Simulation summary

With r²SCAN+rVV10 shifted to the HSE06 gap, we obtain for Rb<sub>2</sub>AuI<sub>5</sub> (I4mm) a direct absorption coefficient at 589 nm of 38 per μm.
Calculations on P63/mmc AgCoO2(0001) on Cm ScAl3N4(010) [wurtzite (11-20)] with r²SCAN+rVV10 yield a potential step due to the interface dipole of 1.89 eV.
Calculations on recoil-free γ-ray resonance absorption by iridium-193 in Y<sub>2</sub>IrP (Amm2) with r²SCAN yield a quadrupolar splitting for Ir of 4.50 mm/s, an Ir-site V<sub>zz</sub> of 29.1 ×10²¹ V/m² and an Ir-site field-gradient asymmetry parameter of 0.14.
With G0W0 from HSE06, we obtain for chalcopyrite CuGaS<sub>2</sub> (I-42d) (on the r2SCAN structure) a calculated min. direct gap of 2.51 eV. Measurements on it find a band gap of 2.43 eV (chalcopyrite).
Calculations on V<sub>2</sub>Co<sub>2</sub>Pt (P4/mbm) with r²SCAN yield a Pt-site V<sub>zz</sub> of 2.80 ×10²¹ V/m² and a Pt-site field-gradient asymmetry parameter of 0.00.
With HSE06+SOC, we obtain for hole carriers in IrS<sub>2</sub> (Pnma) a (S²σ/τ)_max at room temperature of 13 ×10¹⁰ W/(m K² s), a (S²σ/τ)_max at T = 600 K of 23 ×10¹⁰ W/(m K² s) and a (S²σ/τ)_max at T = 900 K of 30 ×10¹⁰ W/(m K² s).
With r²SCAN, we obtain for the 197Au Mössbauer spectrum of Sc5Co4Au (P4/mmm) a quadrupolar splitting for Au of -2.44 mm/s, an Au-site V<sub>zz</sub> of -23.0 ×10²¹ V/m² and an Au-site field-gradient asymmetry parameter of 0.00.
Calculations on the 193Ir Mössbauer spectrum of FeIr (C2/m) with r²SCAN yield a quadrupolar splitting for Ir of -0.78 mm/s, an Ir-site V<sub>zz</sub> of -5.04 ×10²¹ V/m² and an Ir-site field-gradient asymmetry parameter of 0.08.
With r²SCAN, we obtain for L11 PtCu (R-3m) a hyperbolic spectral bandwidth Δ(ħω) of 0.00 eV.
Calculations on InSb2Se4Br (C2/m) with revTPSS yield an a-axis length of 21.072 Å, a lattice parameter b of 4.007 Å, a c-axis lattice parameter of 12.150 Å and a crystallographic angle β of 119.46 °. Measurements on it find a = 20.772, b = 4.002, c = 11.939 Å (293 K, X-ray diffraction, on the paper's own axes).
Calculations on recoil-free γ-ray resonance absorption by iridium-193 in La<sub>6</sub>IrGa<sub>2</sub> (Amm2) with r²SCAN yield a quadrupolar splitting for Ir of 2.11 mm/s, an Ir-site V<sub>zz</sub> of 13.1 ×10²¹ V/m² and an Ir-site field-gradient asymmetry parameter of 0.54.
Calculations on Mn<sub>4</sub>Fe<sub>2</sub>SnSi (P-4m2) with r²SCAN+SOC yield an orbital magnetic moment of iron with spins along the b axis of 0.050 μ_B, an orbital magnetic moment of tin with spins along the b axis of 0.001 μ_B, an orbital moment per Fe atom (M ∥ a) of 0.049 μ_B and an orbital moment per Sn atom (M ∥ a) of 0.002 μ_B.